{"formula": "PbTiBa₂O₆", "sg": "Amm2, #38", "xc": "SevenNet-0 (machine-learned potential)", "volume per atom [Å3/atom]": 15.3}
{"formula": "Nb₂HfN₃", "sg": "I4/mmm, #139", "xc": "WC", "mean density of states in a window of roughly ±0.2 eV centred on EF [states/eV per atom]": 0.367}
{"formula": "body-centered cubic Pd", "xc": "PBE", "mean density of states in a window of roughly ±0.2 eV centred on EF [states/eV per atom]": 1.346, "mean Fermi velocity ⟨vF⟩ [10⁵ m/s]": 4.543, "structural energy difference ΔE relative to the fcc phase [meV per atom]": 45.54}
{"formula": "ordered SnS₀.₅Se₀.₅", "sg": "R3̄m, #166", "case": "lattice fixed to that of Ge₂SSe", "xc": "optB88-vdW", "theoretical VBM–CBM gap [eV]": 0.00}
{"formula": "In₂GeSiO₇", "sg": "Pm, #6", "case": "lattice fixed to that of Y₂GeSiO₇", "xc": "PBE", "average nearest-neighbor distance [angstrom]": 1.778, "mean In-site bond distance (CN = 7) [angstrom]": 2.384}
{"formula": "Hf2S3Se", "case": "sheet, +1.5% uniaxial strain in its plane, at right angles to a shortest lattice vector", "xc": "HSE06@PBE", "theoretical minimum vertical band gap [eV]": 1.895}
{"formula": "K2HF", "sg": "P4/mmm", "case": "+3% biaxial strain in the (110) plane, other dimensions held", "xc": "r2SCAN", "lowest Γ-point phonon frequency excluding acoustic modes (imaginary reported as negative) [1/cm]": 87.10, "average high-frequency dielectric constant": 2.207, "directionally averaged long-wavelength refractive index": 1.486}
{"formula": "AlAgS₂", "sg": "P3m1, #156", "case": "under uniaxial strain of +2% in the [11̄00] direction", "xc": "PBE+D3(BJ)", "hole effective mass mh* harmonically averaged over directions [m_e]": 0.689, "strain-induced change in total energy [meV per atom]": 2.306, "uniaxial stress σ (positive in tension) [GPa]": 2.002}
{"formula": "Co₃Cu₃Ni₂", "sg": "P6̄m2, #187", "xc": "EAM (force field)", "volume per atom [Å3/atom]": 12.6}
{"formula": "Ga2AlN3", "sg": "P63mc", "xc": "PBEsol", "length of lattice vector a [angstrom]": 3.158, "c-axis length [angstrom]": 15.38, "mass per unit volume [g/cm^3]": 5.213, "average nearest-neighbor distance [angstrom]": 1.919, "minimum first-shell distance around Al [angstrom]": 1.897, "maximum distance from Al to its first-shell neighbors [angstrom]": 1.912}
{"formula": "Si₄GeCSn₂", "sg": "Cm, #8", "case": "biaxial ε∥ = +1.5%, (001) plane", "xc": "PBEsol", "theoretical VBM–CBM gap [eV]": 0.00}
{"formula": "ordered GaTe₀.₅Se₀.₅", "sg": "P3m1, #156", "case": "P3m1 chemical order, 40% hetero-pairs", "xc": "PBE+D3(BJ)", "volume per atom [Å3/atom]": 27.1}
{"formula": "In2Ga2Se3Te", "sg": "Cm", "xc": "PET-OMAD-S+D3(BJ) (machine-learned potential)", "remark": "without LO-TO splitting", "maximum zone-center phonon frequency (no LO-TO splitting) [1/cm]": 284}
{"formula": "ZrHf₂SSe₅", "sg": "P3m1, #156", "case": "biaxial ε∥ = +0.8%, (0001) plane", "xc": "PBE+D3(BJ)", "length of lattice vector a [angstrom]": 3.739, "c-axis length [angstrom]": 17.99, "mass per unit volume [g/cm^3]": 6.673, "average nearest-neighbor distance [angstrom]": 2.652, "minimum first-shell distance around S [angstrom]": 2.562, "maximum distance from S to its first-shell neighbors [angstrom]": 2.562}
{"formula": "Ga3AlAs4", "sg": "I-42m", "case": "+1.5% biaxial strain in the (100) plane, other dimensions held", "xc": "GFN1-xTB (tight binding)", "strain-induced change in total energy [meV per atom]": 3.816, "avg. in-plane stress (+ = tension) [GPa]": 1.712}
{"formula": "ordered AlSe₀.₅S₀.₅", "sg": "P3m1, #156", "case": "biaxial ε∥ = -0.8%, (0001) plane", "xc": "HSE06", "theoretical minimum vertical band gap [eV]": 3.184}
{"formula": "HfGeO4", "sg": "P-421m", "xc": "MACE-MPA-0 (machine-learned potential)", "volume per atom [Å3/atom]": 11.1, "experiment": "HfGeO4 (I41/a): volume = 10.34 Å³/atom (diffraction)"}
{"formula": "Mg5S3Se2", "sg": "R3m", "xc": "r2SCAN", "average electron effective mass [m_e]": 0.26}
{"formula": "zinc-blende Si₀.₅Ge₀.₅", "case": "P = 6 GPa", "xc": "GW (G0W0@PBE)", "theoretical VBM–CBM gap [eV]": 0.91, "experiment": "Si0.5Ge0.5 (alloy, amorphous): optical gap = 1.43 eV (film, hydrogenated a-Si,Ge:H, about 50 at.% Ge, magnetron sputtered, Tauc plot)"}
{"formula": "AlB₃N₄", "sg": "Imm2, #44", "xc": "PBE+D3(BJ)", "maximum distance from B to its first-shell neighbors [angstrom]": 1.571}
{"formula": "GdGaO3", "sg": "R3c", "xc": "PBEsol", "hole effective mass mh* harmonically averaged over directions [m_e]": 1.971, "highest spin moment of any atom [μ_B]": 6.787}
{"formula": "SnPbO₂", "sg": "R3m, #160", "case": "biaxial ε∥ = +1.5%, (0001) plane", "xc": "HSE06@PBE", "theoretical minimum vertical band gap [eV]": 1.978}
{"formula": "CoPtOSe", "sg": "R3m, #160", "case": "under uniaxial strain of +1.5% in the [11̄00] direction", "xc": "PBE", "volume per atom [Å3/atom]": 14.3}
{"formula": "HfSiO₄", "sg": "Cmmm, #65", "case": "biaxial ε∥ = -3%, (001) plane", "xc": "optB88-vdW", "remark": "without LO-TO splitting", "maximum zone-center phonon frequency (no LO-TO splitting) [1/cm]": 929, "experiment": "unstrained HfSiO4 (I41/amd): highest zone-centre phonon = 1022 cm⁻¹ (powder, Raman spectroscopy)"}